Task: estimate the SevenNet-0+D3(BJ) (machine-learned potential) result for PdO2F2 in P-1 (external pressure of 0.5 GPa).
Answer: cell volume per atom 12 Å³ per atom

Q: What does HSEsol+SOC give for Ti3N4 in Pnma?
A: The cell volume per atom is 10 Å³ per atom.

Q: What does PBEsol give for Ga2NP in R3m (external pressure of 8 GPa)?
A: The cell volume per atom is 15 Å³ per atom.

Task: estimate the PBEsol result for In2S3 in R-3c (ε_[11-20] = -1%, uniaxial).
Answer: cell volume per atom 22 Å³ per atom
As measured, unstrained In2S3 (R-3c) has a volume of 21.83 Å³/atom (diffraction).

Task: estimate the rev-vdW-DF2 result for VTiNbS6 in Cm.
Answer: cell volume per atom 18 Å³ per atom

Q: What does EAM (force field) give for CoNi2Pd2 in I4/mmm?
A: The cell volume per atom is 13 Å³ per atom.

Q: What does HSE06 give for BaSrAl4S8 in C222 (under biaxial strain of +1% in the (100) plane)?
A: The cell volume per atom is 25 Å³ per atom.

Task: estimate the PBEsol result for tetragonal Mo2B in I4/mcm.
Answer: cell volume per atom 12 Å³ per atom
In the lab, it shows a volume of 12.15 Å³/atom (diffraction).

Q: What does r2SCAN give for Cs2GeF6 in Fm-3m?
A: The cell volume per atom is 20 Å³ per atom.
When Cs2GeF6 (Fm-3m) is measured, the volume is 20.18 Å³/atom (diffraction).

Task: estimate the HSE06 result for Cd3HgS2Se2 in R3m (under biaxial strain of +1.6% in the (11-20) plane).
Answer: cell volume per atom 28 Å³ per atom

Q: What does PET-OMat-S (machine-learned potential) give for LaCoZn6 in P4/mmm (remark: not the ground state)?
A: The cell volume per atom is 18 Å³ per atom.

Task: estimate the r²SCAN+D3(BJ) result for W2Mo2S2Te5Se in Cm (-1.5% biaxial strain in the (001) plane).
Answer: cell volume per atom 23 Å³ per atom

Task: estimate the HISS result for Pb2SiC in R3m (at 0.5 GPa).
Answer: cell volume per atom 21 Å³ per atom

Q: What does r2SCAN give for Hf5TaAlC3 in P3m1?
A: The cell volume per atom is 16 Å³ per atom.

Q: What does PBEsol give for MnRu5 in Amm2?
A: The cell volume per atom is 13 Å³ per atom.

Task: estimate the optB88-vdW result for Ca2Rh3Pt in R-3m (external pressure of 5 GPa).
Answer: cell volume per atom 18 Å³ per atom

Task: estimate the PET-MAD-S 1.6 (machine-learned potential) result for SrCa3Po4 in Pm-3m.
Answer: cell volume per atom 36 Å³ per atom

Task: estimate the MACE-MPA-0 (machine-learned potential) result for Rb2Sb2SSe3 in P1.
Answer: cell volume per atom 38 Å³ per atom

Q: What does PET-MAD-S 1.6+D3(BJ) (machine-learned potential) give for WMoSSe2Te in P3m1 (under biaxial strain of +1% in the (0001) plane)?
A: The cell volume per atom is 21 Å³ per atom.

Q: What does MACE-MPA-0 (machine-learned potential) give for CoCu5 in P4/mmm?
A: The cell volume per atom is 12 Å³ per atom.

Task: estimate the PBEsol result for Mg5NiIn in P4/mmm (-0.75% biaxial strain in the (001) plane).
Answer: cell volume per atom 20 Å³ per atom

Q: What does HSE06 give for Ba3OS2 in P-3m1 (P-3m1 ordered phase, 17% dissimilar pairs)?
A: The cell volume per atom is 28 Å³ per atom.

Task: estimate the PET-OMAD-S+D3(BJ) (machine-learned potential) result for Hf2SnSSe5 in P3m1 (under biaxial strain of +2% in the (0001) plane).
Answer: cell volume per atom 23 Å³ per atom

Task: estimate the PBEsol result for TiCo6Ge6 in P6/mmm.
Answer: cell volume per atom 12 Å³ per atom